Simulation summary

Task: estimate the r2SCAN result for ScTe in Fm-3m, No. 225.
Answer: average volume per atom 25.5 Å³ per atom
Experiment gives ScTe (P63/mmc) a volume of 24.71 Å³/atom (293 K, diffraction).

Task: estimate the r2SCAN result for inverse spinel In2MgS4 in Imma, No. 74.
Answer: compression modulus 74 GPa

Q: What does r2SCAN give for MnLaN2 in Pmmn, No. 59?
A: The formation energy from the elements is -1.15 eV per atom.

Q: What does r2SCAN+rVV10 give for SnAg2BaS4 in I222, No. 23?
A: The κ_lat along the a axis at 300 K from the phonon Boltzmann equation in r2SCAN is 1.02 W/m-K, the lattice contribution to the thermal conductivity along b at 300 K (Boltzmann transport, r2SCAN meta-GGA) is 0.68 W/m-K, the c-axis κ_lat at 300 K from first-principles Boltzmann transport (r²SCAN) is 0.78 W/m-K, the κ-weighted median phonon MFP (r2SCAN, BTE, 300 K) is 24.2 nm, the isotopically pure average lattice thermal conductivity at 300 K (r2SCAN, BTE) is 0.83 W/m-K and the relative weight of four-phonon processes in the scattering of heat-conducting phonons at 300 K (r2SCAN Boltzmann transport) is 20.8 %.

Task: estimate the DD-r2SCANH with spin-orbit coupling result for ScLu3O6 in R-3, No. 148.
Answer: minimum direct energy gap less the fundamental gap with the dielectric-dependent hybrid DD-r²SCANH 0.00 eV

Q: What does HSE06 give for MgSiAsP in I2_12_12_1, No. 24?
A: The average volume per atom is 22.1 Å³ per atom.

Task: estimate the r2SCAN+rVV10 result for Ni8Ge2B3 in Pmmn.
Answer: shear elastic modulus 94 GPa and Young's modulus 249 GPa

Q: What does r2SCAN+rVV10 give for PdNaPS4 in I4/mcm, No. 140?
A: The crystal density is 2.99 g/cm³, the E_compound − E_competing phases is -13 meV atom⁻¹ and the atomisation energy per atom is 3.72 eV per atom.

Task: estimate the HSE06 result for In2Ba5Sb6 in Pbam, No. 55.
Answer: computed minimum vertical gap between the valence and conduction bands 0.45 eV

Task: estimate the LDA result for the ZnSc6Te2 (10-10) surface in P-62m, No. 189.
Answer: surface energy γ 1.15 J/m^2

Task: estimate the r2SCAN result for Sb2O8STe in P-1, No. 2.
Answer: shear elastic modulus 19 GPa and Young's modulus 48 GPa

Q: What does PBEsol give for La4SbTe7 in P-4m2, No. 115?
A: The average volume per atom is 30.5 Å³ per atom.

Task: estimate the r2SCAN result for In3Se4 in R-3m, No. 166.
Answer: phonon-limited resistivity at 300 K along the most conductive direction (r2SCAN, with any spin-orbit correction) 70.63 μΩ·cm

Task: estimate the Meep, on r2SCAN result for Ga2Zn3Na in P6/mmm, No. 191.
Answer: extinction ratio of the wire grid at 365 nm 28.4 dB and 365 nm transmittance as a wire-grid polarizer 75 %

Task: estimate the r2SCAN result for AlMn3Sc2 in C2, No. 5.
Answer: shear elastic modulus 59 GPa and Young's modulus 138 GPa

Task: estimate the r2SCAN+rVV10 result for Mg2ScCr3S8 in R-3m.
Answer: crystal density 3.10 g/cm³, E_compound − E_competing phases 21 meV atom⁻¹ and atomisation energy per atom 4.56 eV per atom